{"compound": "In3Lu5", "space_group": "P63/mcm, hexagonal", "method": "DFT-PBE", "volume per atom [Å³ per atom]": 27.3}
{"compound": "paraelectric ISSb", "space_group": "Pnma, orthorhombic", "method": "PBE+D3", "B0 [GPa]": 22}
{"compound": "AlB2-type B2Tb", "method": "vdW-DF-cx", "unit cell dimension a [Å]": 3.290, "c-axis lattice parameter [Å]": 3.880, "measured": "a = 3.29, c = 3.878 Å (AlB2 type)"}
{"compound": "rock-salt LiBr", "space_group": "Fm-3m", "method": "B3LYP", "elastic constant C33 [GPa]": 34.8, "elastic constant C44 [GPa]": 19.8, "elastic constant C66 [GPa]": 19.8, "measured": "C44 = 19.1 GPa (single crystal, 298 K)"}
{"compound": "pyrite-type PtSb2", "space_group": "Pa-3", "method": "vdW-DF2", "unit cell dimension a [Å]": 6.815, "measured": "a = 6.428 Å"}
{"compound": "AlB2-type B2Zr", "method": "BLYP", "elastic constant C33 [GPa]": 391, "elastic constant C44 [GPa]": 218, "elastic constant C66 [GPa]": 226, "measured": "C33 = 436 GPa (single crystal, 300 K, rectangular parallelepiped resonance), C44 = 248 GPa (hexagonal), C66 = 255.4 GPa (single crystal, 300 K, rectangular parallelepiped resonance)"}
{"compound": "smithsonite (ZnCO3)", "space_group": "R-3c", "method": "revTPSS", "B0 [GPa]": 127, "measured": "bulk modulus = 124 GPa"}
{"compound": "tetragonal perovskite BaO3Ti", "method": "DFT-PBEsol", "volume per atom [Å³ per atom]": 12.7, "measured": "volume = 12.86 Å³/atom (diffraction)"}
{"compound": "CuLaOS", "space_group": "P4/nmm, tetragonal", "method": "DFT-PBEsol", "volume per atom [Å³ per atom]": 16.2, "measured": "volume = 17.00 Å³/atom (diffraction)"}
{"compound": "LuRh2 Laves phase", "method": "vdW-DF3-opt2", "volume per atom [Å³ per atom]": 17.0, "measured": "volume = 16.99 Å³/atom (diffraction)"}
{"compound": "hcp Sc", "space_group": "P63/mmc, hexagonal", "method": "HSE06+D3", "volume per atom [Å³ per atom]": 23.6, "measured": "volume = 24.97 Å³/atom (diffraction)"}
{"compound": "δ-H2Y", "space_group": "Fm-3m, cubic", "method": "MACE-MPA-0 (a learned potential that was trained on PBE), at its own relaxed structure and not DFT's", "volume per atom [Å³ per atom]": 11.9, "measured": "volume = 12.02 Å³/atom (diffraction)"}